Mg1 S6 Sc2 Ta1 (P-1, No. 2) was studied in r2SCAN+rVV10, where its formation energy equals -1.8 eV/atom.
Cd1 K2 Na2 P2 (R-3m, No. 166) was studied in r2SCAN meta-GGA, where its density equals 2.27 g/cm³, its energy above competing phases equals 51 meV/atom and its cohesive energy equals 2.10 eV/atom.
Br4 K1 Tl1 (P212121, No. 19) was studied in r2SCAN+rVV10, where its formation energy equals -1.1 eV/atom.
Si1 Ta4 (Ccce, No. 68) was studied in r2SCAN meta-GGA, where its net magnetic moment equals 0.0 μB/atom.
Ba1 Pb2 Sn4 Sr2 (C2/m, No. 12) (start: HSE06) was studied in G0W0@HSE06 with spin-orbit coupling, where its margin of the class by G0W0 equals 0.99 eV, its inversion energy by G0W0 (negative if inverted) equals -1.12 eV and its lasting inversion energy by G0W0 equals -0.99 eV.
Within GGA-PBEsol, Ti4CrZn3Ga8 (P4/mmm) is found to have a shear modulus of 81 GPa and a Young's modulus of 199 GPa.
Ni1 Pd3 (P63/mmc, No. 194) was studied in GGA-PBEsol, where its density equals 11.46 g/cm³, its energy above competing phases equals 60 meV/atom and its states at Fermi level equals 2.03 per eV per atom.
In experiments on Co2 Fe1 Ga1 (Fm-3m), the formation enthalpy is -103 kJ/mol (give or take 0.027, at 298 K, by direct synthesis calorimetry). Co2 Fe1 Ga1 (Cmcm, No. 63) was studied in revTPSS, where its formation energy equals -0.3 eV/atom.
Au1 Se2 (P-3m1, No. 164) was studied in optB86b-vdW, where its volume equals 21 Å³/atom.
Al1 N5 Sr3 W1 (P21/c, No. 14) was studied in r2SCAN meta-GGA, where its volume equals 16 Å³/atom.
As2 Rh5 (P4/nmm, No. 129) was studied in r2SCAN+rVV10, where its volume equals 15 Å³/atom.
Within r2SCAN meta-GGA, As1 Fe1 Sc1 Te1 (P3m1, No. 156) is found to have a density of 5.44 g/cm³, an energy above competing phases of 155 meV/atom, a cohesive energy of 4.21 eV/atom and a states at Fermi level of 0.16 per eV per atom.